{"compound": "rhombohedral indium monoselenide", "system": "Se-site Sn (Sn_Se) (site 2 of 2), 1 in 14", "method": "r2SCAN+D3(BJ)", "lattice constant a [Å]": 4.090, "lattice constant c [Å]": 24.77, "mean distance from the doped site to its 3 nearest neighbours [Å]": 2.751, "change in volume per atom [%]": 0.830}
{"compound": "Mg4Zn3O7", "space_group": "R3m, No. 160", "system": "O-site N (N_O) (site 5 of 7), 4.76% N", "method": "r2SCAN", "lattice constant a [Å]": 2.997, "lattice constant c [Å]": 51.42, "mean distance from the doped site to its 6 nearest neighbours [Å]": 2.127, "change in volume per atom [%]": 0.403}
{"compound": "scandium monogermanide (ScGe)", "space_group": "P21/m, No. 11", "method": "r2SCAN", "lattice constant a [Å]": 4.016, "lattice constant b [Å]": 3.765, "lattice constant c [Å]": 5.427, "density [g/cm³]": 5.123, "mean distance to the nearest neighbour [Å]": 2.687, "mean distance from Sc to its 7 nearest neighbours [Å]": 2.858}
{"compound": "Fe6Ga2Al", "space_group": "C2/m, No. 12", "method": "r2SCAN", "lattice constant a [Å]": 4.495, "lattice constant b [Å]": 13.13, "lattice constant c [Å]": 4.319}
{"compound": "ordered In0.4Ga0.6N", "space_group": "I-4m2, No. 119", "system": "N-site As (As_N) (site 2 of 3), 1 in 25", "method": "r2SCAN", "lattice constant a [Å]": 3.336, "lattice constant c [Å]": 23.90, "mean distance from the doped site to its 4 nearest neighbours [Å]": 2.382, "change in volume per atom [%]": 2.739}
{"compound": "Si2CGe", "space_group": "C2, No. 5", "method": "r2SCAN", "lattice constant a [Å]": 10.83, "lattice constant b [Å]": 4.907, "lattice constant c [Å]": 7.064, "density [g/cm³]": 3.919, "mean distance to the nearest neighbour [Å]": 2.033, "β of the conventional cell [°]": 107.5}
{"compound": "Nb9Mo7", "space_group": "Pm-3m, No. 221", "system": "Nb-site Zr (Zr_Nb) (next to 8 Nb), 1 in 18", "method": "r2SCAN", "lattice constant a [Å]": 6.467, "mean distance from the doped site to its 8 nearest neighbours [Å]": 2.857, "change in volume per atom [%]": 0.582}
{"compound": "Ba4Nb2O9", "space_group": "P63/m, No. 176", "system": "Nb-site Ta (Ta_Nb), 1 in 4", "method": "r2SCAN", "lattice constant a [Å]": 6.091, "lattice constant c [Å]": 16.55, "mean distance from the doped site to its 3 nearest neighbours [Å]": 1.896, "change in volume per atom [%]": 0.032}
{"compound": "Cu2CdSiS4", "space_group": "Pmn21", "system": "Zr substituting for Cd, 1 in 4", "method": "HSE06", "lattice constant a [Å]": 7.695, "lattice constant b [Å]": 6.515, "lattice constant c [Å]": 6.217, "mean distance from the doped site to its 4 nearest neighbours [Å]": 2.525, "change in volume per atom [%]": -0.057}
{"compound": "wurtzite zinc sulphide", "experimental value": "a = 3.82, c = 6.25 Å (wurtzite)", "method": "PBEsol", "lattice constant a [Å]": 3.784, "lattice constant c [Å]": 6.211}
{"compound": "Ta5S8", "system": "Ta-site Nb (Nb_Ta) (site 1 of 3) in a sheet, 1 in 10", "method": "r2SCAN", "lattice constant a [Å]": 3.274, "lattice constant b [Å]": 5.775, "height between the outermost atoms [Å]": 9.574, "mean distance from the doped site to its 6 nearest neighbours [Å]": 2.501, "change in area per atom [%]": 0.128}
{"compound": "mercury(I) sulfate (Hg2SO4)", "space_group": "P2/c, No. 13", "experimental value": "a = 6.277, b = 4.429, c = 8.36 Å (single crystal, 295 K, single-crystal X-ray diffraction, on the paper's own axes)", "method": "r2SCAN+D3(BJ)", "lattice constant a [Å]": 6.336, "lattice constant b [Å]": 4.389, "lattice constant c [Å]": 8.367, "density [g/cm³]": 7.102, "mean distance to the nearest neighbour [Å]": 1.688, "β of the conventional cell [°]": 92.41}
{"compound": "Pb4SnS3Se2", "space_group": "Cm, No. 8", "method": "r2SCAN", "lattice constant a [Å]": 14.14, "lattice constant b [Å]": 4.261, "lattice constant c [Å]": 10.48}
{"compound": "InSnSb", "space_group": "P3m1", "system": "Ga substituting for Sn, 25% Ga", "method": "r2SCAN", "lattice constant a [Å]": 4.275, "lattice constant c [Å]": 5.426, "mean distance from the doped site to its 6 nearest neighbours [Å]": 2.932, "change in volume per atom [%]": -3.170}
{"compound": "Hf3C2Sb", "space_group": "P63/mmc, No. 194", "method": "r2SCAN", "lattice constant a [Å]": 3.366, "lattice constant c [Å]": 19.15}
{"compound": "ZnInNO", "space_group": "Pmc21, No. 26", "system": "In-site Cd (Cd_In), 1 in 8", "method": "r2SCAN", "lattice constant a [Å]": 3.422, "lattice constant b [Å]": 5.854, "lattice constant c [Å]": 5.469, "mean distance from the doped site to its 4 nearest neighbours [Å]": 2.227, "change in volume per atom [%]": 0.185}
{"compound": "Zr2SnS6", "space_group": "P-3m1, No. 164", "system": "S-site Se (Se_S) (site 3 of 3), 1 in 24", "method": "HSE06+D3", "lattice constant a [Å]": 3.661, "lattice constant c [Å]": 18.14, "mean distance from the doped site to its 3 nearest neighbours [Å]": 2.680, "change in volume per atom [%]": 0.543}
{"compound": "TiAl7", "space_group": "Fm-3m, No. 225", "method": "r2SCAN", "lattice constant a [Å]": 7.979}
{"compound": "Cs2PuO2Br4", "space_group": "C2/m, No. 12", "method": "PBEsol", "lattice constant a [Å]": 12.19, "lattice constant b [Å]": 7.896, "lattice constant c [Å]": 6.079, "density [g/cm³]": 4.989, "mean distance to the nearest neighbour [Å]": 2.584, "β of the conventional cell [°]": 101.5}
{"compound": "Nb6Mo5Rh", "space_group": "Immm, No. 71", "method": "r2SCAN", "lattice constant a [Å]": 4.537, "lattice constant b [Å]": 6.412, "lattice constant c [Å]": 13.64, "density [g/cm³]": 9.539, "mean distance to the nearest neighbour [Å]": 2.771, "shortest distance between two atoms [Å]": 2.765}
{"compound": "Ir2PtCuAl8", "space_group": "P422, No. 89", "system": "Cu-site Fe (Fe_Cu), 1 in 4", "method": "r2SCAN", "remark": "doubtful: the cells may differ in a second way, such as a distortion that only some of them made, so their differences needn't come from the stated change", "lattice constant a [Å]": 6.014, "lattice constant c [Å]": 5.401, "mean distance from the doped site to its 10 nearest neighbours [Å]": 2.524, "change in volume per atom [%]": 4.720}
{"compound": "SrAg3Se3", "space_group": "R-3, No. 148", "system": "Ag-site Au (Au_Ag), 1 in 12", "method": "r2SCAN", "lattice constant a [Å]": 7.527, "lattice constant c [Å]": 22.09, "mean distance from the doped site to its 7 nearest neighbours [Å]": 3.024, "change in volume per atom [%]": 0.376}
{"compound": "BaRhB", "space_group": "P4/nmm", "system": "Ag substituting for Rh, 1 in 8", "method": "r2SCAN", "lattice constant a [Å]": 3.891, "lattice constant c [Å]": 9.897, "mean distance from the doped site to its 4 nearest neighbours [Å]": 2.284, "change in volume per atom [%]": -0.455}
{"compound": "CdCN2", "space_group": "R-3m", "system": "As substituting for Cd, 1 in 8", "method": "PBEsol", "lattice constant a [Å]": 3.530, "lattice constant c [Å]": 14.45, "mean distance from the doped site to its 6 nearest neighbours [Å]": 2.301, "change in volume per atom [%]": -0.162}